{"compound": "Sn3Si4C5Ge2", "space_group": "Cm", "method": "GGA-PBE", "average volume per atom [Å^3/atom]": 15.6}
{"compound": "LiSr3IrO6", "space_group": "R-3c", "system": "+1% biaxial strain in the (0001) plane", "method": "CHGNet 0.3.0 (machine-learned potential)", "average volume per atom [Å^3/atom]": 14.2}
{"compound": "Zr3CN2", "space_group": "Immm", "system": "-1% uniaxial strain along [001]", "method": "GGA-PBE", "average volume per atom [Å^3/atom]": 12.5}
{"compound": "KAsF6", "space_group": "R-3", "method": "SevenNet-l3i5 (machine-learned potential)", "average volume per atom [Å^3/atom]": 18.3, "expt.": "KAsF6 (R-3m): volume = 14.11 Å³/atom (diffraction)"}
{"compound": "AlBP2", "space_group": "R3m", "method": "r²SCAN+D3(BJ)", "average volume per atom [Å^3/atom]": 15.9}
{"compound": "TiGe2TaO6", "space_group": "P4/mmm", "method": "MACE-MPA-0 (machine-learned potential)", "average volume per atom [Å^3/atom]": 12.7}
{"compound": "Co2SnBi", "space_group": "P21", "system": "at 4 GPa", "method": "GGA-PBE", "average volume per atom [Å^3/atom]": 17.0}
{"compound": "AuCu2I3", "space_group": "P3m1", "system": "+1.2% uniaxial strain along [11-20]", "method": "PET-OMat-S (machine-learned potential)", "average volume per atom [Å^3/atom]": 30.1}